Simulation summary

When BaCaTi2O6 [R3] is calculated with r2SCAN meta-GGA, the mean electronic relative permittivity is 4.481, the long-wavelength refractive index (mean over directions) is 2.117 and the birefringence (extraordinary less ordinary index) is -0.210. We ran N12 on InSeO3F [P21/m] and found that its mean electronic relative permittivity is 3.145 and its long-wavelength refractive index (mean over directions) is 1.773. We ran GGA-PBEsol on Ba3Ca3SSe5 [Cm, monoclinic] and found that its mean electronic relative permittivity is 5.704 and its long-wavelength refractive index (mean over directions) is 2.388. We ran GGA-PBEsol on PoAlGaO4 [I-4m2] (remark: doubtful) and found that its mean electronic relative permittivity is 3.804 and its long-wavelength refractive index (mean over directions) is 1.950. We ran GGA-PBEsol on CdIn2S4 [I-42m, tetragonal] (+3% [001]/[100] shear strain) (remark: doubtful) and found that its mean electronic relative permittivity is 6.356 and its long-wavelength refractive index (mean over directions) is 2.521. Experimentally, unstrained CdIn2S4 (Fd-3m) has a refractive index of 2.55. Experimentally, unstrained CdIn2S4 (Fd-3m) has an electronic permittivity of 6.5. When CuN2S2Y3 [P-4m2, tetragonal] is calculated with GGA-PBEsol (remark: doubtful), the mean electronic relative permittivity is 8.341 and the long-wavelength refractive index (mean over directions) is 2.888. When LiNbS3 [R3c, rhombohedral] is calculated with GGA-PBEsol (remark: doubtful), the mean electronic relative permittivity is 19.16 and the long-wavelength refractive index (mean over directions) is 4.378. We ran SG4 on K2ThPbSeS3 [Pm] and found that its mean electronic relative permittivity is 5.704 and its long-wavelength refractive index (mean over directions) is 2.388.